Computed values

Task: estimate the PBEsol result for rhombohedral ordered In0.25Ga0.75P (R3m) (under biaxial strain of +2.4% in the (11-20) plane, other dimensions fixed).
Answer: average electron effective mass 0.07 m0

Q: What does PBE give for tetragonal Si2Bi2O (I4/mmm)?
A: The unit-cell parameter a is 5.363 Å, the c lattice constant is 10.67 Å, the density is 5.303 g/cm³, the average nearest-neighbour interatomic distance is 2.136 Å, the distance from oxygen to the closest atom in its first coordination shell is 1.648 Å and the largest O–ligand distance in the first coordination shell is 1.648 Å.

Task: estimate the PET-MAD-S 1.6 (machine-learned potential) result for Ti4CN (I-4m2) (+1% biaxial strain in the (001) plane).
Answer: volume 13.1 Å³/atom

In experiments on MoFe2B4 (Immm), the volume is 8.47 Å³/atom (diffraction).
Q: What does PET-OMat-S (machine-learned potential) give for MoFe2B4 (Immm)?
A: The volume is 8.3 Å³/atom.

Task: estimate the MACE-MPA-0 (machine-learned potential) result for cubic SnPb3Te4 (Pm-3m).
Answer: GH 20.55 GPa, polycrystalline Young's modulus (Hill) 52.33 GPa, single-crystal elastic constant C11 92.59 GPa, single-crystal elastic constant C12 11.39 GPa, single-crystal elastic constant C44 12.54 GPa and VRH Poisson's ratio 0.273

Q: What does WC give for MgPb2S2Se (Immm)?
A: The calculated lowest direct band-gap energy E_dir is 1.272 eV.

Task: estimate the PBEsol result for InGa2AlSb4 (Pmm2) (-2.25% biaxial strain in the (100) plane).
Answer: strain energy 10.16 meV/atom and mean in-plane stress (negative in compression) -2.379 GPa

Q: What does PBE give for monoclinic TaNbCN (C2)?
A: The density of states within about 0.4 eV of the Fermi energy is 0.508 states/eV per atom and the ΔE vs. Imm2 order is -0.199 meV/atom.